Calculated properties

* 3C-silicon carbide (space group F-43m): r2SCAN, at 300 K with vibrations equilibrium volume at 300 K (r2SCAN + phonons) 10.43 Å^3/atom [experimental value: volume 10.35 Å³/atom (diffraction)]
* CsPaO3 (space group Pm-3m): r2SCAN, at 300 K with vibrations equilibrium volume at 300 K (r2SCAN + phonons) 17.56 Å^3/atom
* monoclinic Bi2O(SeO3)(SeO4) (space group C2/c): r2SCAN+rVV10, at 300 K with vibrations equilibrium volume at 300 K (r2SCAN + phonons) 14.70 Å^3/atom
* FeB-type zirconium monosilicide: r2SCAN, at 300 K with vibrations equilibrium volume at 300 K (r2SCAN + phonons) 17.82 Å^3/atom [experimental value: volume 17.41 Å³/atom (diffraction)]
* monoclinic copper metavanadate (space group P21/c): r2SCAN, at 300 K with vibrations equilibrium volume at 300 K (r2SCAN + phonons) 12.36 Å^3/atom
* KF (space group Fm-3m): r2SCAN, at 300 K with vibrations equilibrium volume at 300 K (r2SCAN + phonons) 19.40 Å^3/atom [experimental value: volume 19.11 Å³/atom (diffraction)]
* hexagonal MgWN2 (space group P63/mmc): r2SCAN, at 300 K with vibrations equilibrium volume at 300 K (r2SCAN + phonons) 9.77 Å^3/atom
* LiCuAl (space group P3m1): r2SCAN, at 300 K with vibrations equilibrium volume at 300 K (r2SCAN + phonons) 13.37 Å^3/atom
* tetragonal Sc2Os (space group I4/mmm): r2SCAN, at 300 K with vibrations equilibrium volume at 300 K (r2SCAN + phonons) 20.36 Å^3/atom
* trigonal TiTaAuN (space group P-3m1): r2SCAN, at 300 K with vibrations equilibrium volume at 300 K (r2SCAN + phonons) 14.09 Å^3/atom
* monoclinic TiNb7N12 (space group Pm): r2SCAN, at 300 K with vibrations equilibrium volume at 300 K (r2SCAN + phonons) 9.97 Å^3/atom
* monoclinic sodium tetratitanate (space group C2/m): r2SCAN, at 300 K with vibrations equilibrium volume at 300 K (r2SCAN + phonons) 11.74 Å^3/atom